compound  symmetry  system  functional  remark  highest optical phonon frequency at Γ [cm⁻¹]  measured
Li3Ge  #225  -  DFT-PBE  without LO-TO splitting  389  -
CdI2-type platinic oxide  -  -  rev-vdW-DF2  without LO-TO splitting  554  highest zone-centre phonon = 560 cm⁻¹ (α, Eg, highest of Raman-active modes only, Raman scattering)
RuWCN  #186  -  SevenNet-l3i5 (machine-learned potential)  without LO-TO splitting  897  -
ordered ZnS0.5Se0.5  #156  -  SevenNet-0 (machine-learned potential)  without LO-TO splitting  261  -
Sr2SbH  #123  at the lattice parameters of Sr2SbF  SevenNet-l3i5 (machine-learned potential)  without LO-TO splitting  480  -
hexagonal close-packed iridium  -  at 5 GPa  GFN1-xTB (tight binding)  without LO-TO splitting  115  -
ordered AlAs0.75Sb0.25  #25  (100) plane strained biaxially by -1.6%  PET-MAD-S 1.6 (machine-learned potential)  without LO-TO splitting  381  -
zincblende gallium(III) antimonide  -  uniaxial strain ∥ [001]: -1.6%  DFT (LDA)  without LO-TO splitting  230  unstrained GaSb (zinc blende, F-43m): highest zone-centre phonon = 225.6 cm⁻¹ (Raman scattering)
HfZr2CN2  P3m1  -  DFT-PBE  without LO-TO splitting  592  -
MoIrSi  F-43m  on the lattice of MoCoSi  PET-OMat-S (machine-learned potential)  without LO-TO splitting  390  -
TaSi3C4  #156  -  PET-MAD-S 1.6 (machine-learned potential)  without LO-TO splitting  857  -
SnSrTi2O6  #38  -  DFT-r2SCAN  without LO-TO splitting  729  -